First-principles data

PBEsol+D3 predicts that SO3 in P-421c (at 1 GPa) has a mean electron mass of 1.16 electron masses. PET-OMat-S (machine-learned potential) predicts that NiPdSn2 in P21/m, no. 11 (remark: without LO-TO splitting) has a top optical phonon of 194 cm⁻¹. HSE06+D3 gives C10H9BrClNO2 in P21 (at 4 GPa) a theoretical smallest direct gap of 4.739 eV and a hole mass (harmonic mean over directions) of 2.785 m_e. DFT (LDA) predicts that Mg2Be4Se3Te3 in P3m1, no. 156 (keeping the Cd2Be4Se3Te3 lattice) has a theoretical smallest direct gap of 1.131 eV. DFT (PBEsol) gives TaV2C2 in Immm, no. 71 (remark: without LO-TO splitting) a top optical phonon of 727 cm⁻¹. DFT (PBEsol) predicts that Nb4W5Mo in P4/mmm, no. 123 (-2.4% strain applied along the [100] axis) has a volume of 16.1 Å³ per atom. rev-vdW-DF2 predicts that TiNBr in R-3m, no. 166 ((0001) in-plane biaxial strain of +1.5%) has a theoretical band gap of 0.59 eV. DD-r²SCANH gives C2H3N in P21/c, no. 14 (at 6 GPa) a theoretical band gap of 9.26 eV. DFT (PBEsol) predicts that MgHgSe2 in C2/c has a density of 6.566 g/cm³, a mean distance to the nearest neighbour of 2.530 Å, a lattice constant a of 6.968 Å, a lattice constant b of 4.229 Å, a lattice constant c of 13.22 Å and a β of the conventional cell of 96.12 °. rMS-RPBEl predicts that Sr2HfMoO6 in Fm-3m (on the lattice of Ba2HfMoO6) (remark: doubtful: the cells may be in different spin or electronic states, so their differences needn't come from the stated change) has a net moment of 0.20 μB per atom. LAK predicts that As2S2Se in R3m, no. 160 ((0001) in-plane biaxial strain of +0.5%) has a theoretical smallest direct gap of 1.092 eV. In experiments on Tb2O2S (P-3m1), the ordered moment is 7.2 μB (single crystal, for Tb, 4.2 K, single-crystal neutron diffraction). DFT (LDA) predicts that Tb2O2S in I4/mmm, no. 139 has a largest spin moment on one atom of 5.870 μB. DFT (PBEsol) predicts that Zr3PdNiCuAl3 in P-6, no. 174 has an energy of formation of -0.64 eV per atom. r²SCAN+D3(BJ) gives Hf2TiSe3Te3 in P3m1 a lattice constant a of 3.783 Å, a lattice constant c of 19.45 Å, a density of 7.061 g/cm³ and a mean distance to the nearest neighbour of 2.720 Å. MACE-MPA-0 (machine-learned potential) gives HgInAs in C2/m, no. 12 (+1.2% strain applied along the [001] axis) (remark: doubtful) an energy relative to the unstrained cell of 0.246 meV/atom and a uniaxial stress, positive in tension of 0.241 GPa. As measured, unstrained TiCrP (P-62m) has a volume of 12.96 Å³/atom (diffraction). PET-OMat-S (machine-learned potential) predicts that TiCrP in P-62m, no. 189 ((0001) in-plane biaxial strain of +2.4%) has a volume of 13.2 Å³ per atom. DFT (r2SCAN) predicts that CrPd8 in I4/mmm, no. 139 (ferromagnetic order) has a net moment of 0.27 μB per atom. DFT (PBEsol) predicts that 3R-AgInO2 (applied [11-20]–[0001] shear of +2.4%) (remark: doubtful: the gap is so narrow that the bands may be inverted) has a mean electron mass of 0.30 electron masses. hybrid DFT (HSE06) predicts that TiRhPtCu in Pmmm, no. 47 (at 1.5 GPa) has a theoretical band gap of 0.00 eV. GAM gives Ag2TiN2 in P-3m1, no. 164 a volume of 13.5 Å³ per atom. DFT (PBEsol) predicts that B2 ErZn has a theoretical band gap of 0.00 eV. SCAN gives Ta2MoGe2Si4 in C222, no. 21 (remark: doubtful: it includes the strain energy of another functional's geometry) an energy of formation of -0.31 eV per atom. PET-OMat-S (machine-learned potential) predicts that CoNi2InSb in P3m1, no. 156 (remark: without LO-TO splitting) has a top optical phonon of 285 cm⁻¹. PET-OMat-S (machine-learned potential) predicts that Rb2LaBiS4 in P2/m, no. 10 (at 1 GPa) has a shear modulus (Hill average) of 22.25 GPa, a Young's modulus (Hill average) of 56.64 GPa, a Poisson's ratio (Hill average) of 0.273, a longitudinal speed of sound in a polycrystal of 3.953 km/s, a transverse speed of sound in a polycrystal of 2.210 km/s and an elastic Debye temperature of 237.1 K.